(010) Cu$_{2}$InPd$_{3}$ surface (#65), 18.5 Å film / HSE06 / density of states within about 0.2 eV of the Fermi level 0.221 states/eV per atom
(11$\bar{2}$0) CuGa$_{3}$Sc$_{2}$ surface (#156), 10.5 Å film / HISS / work function 4.31 eV
LuVO4 (C2/c), Se substituting for V, 1 in 4 / HLE17 / theoretical widest gap near the Fermi level 1.279 eV / theoretical gap between filled and empty levels 1.279 eV [lab value: undoped LuVO4 (I41/amd): band gap = 3.76 eV (optical absorption)]
InMgPt$_{2}$, film with its surfaces parallel to the (100) planes, about 8 Å thick ({110} on the underlying tetragonal axes), with Sn for the outermost In / HSE06 (remark: doubtful) / density of states within about 0.2 eV of the Fermi level 0.274 states/eV per atom
(110) Hf$_{2}$NZr surface (#52), 9.4 Å film / r2SCAN+SOC / work function 3.29 eV
RaCa2Sb2 (P-3m1), Te substituting for Sb, 1 in 12 / AM05 / largest spin moment on one atom 0.026 μB
Bi$_{2}$FeO$_{6}$ (#136), Bi-site Ti, 1 in 8 / r2SCAN / substitution energy -6.41 eV
(001) ClHfS$_{2}$Tl surface (#11), 8.4 Å film / r2SCAN / theoretical smallest direct gap 1.972 eV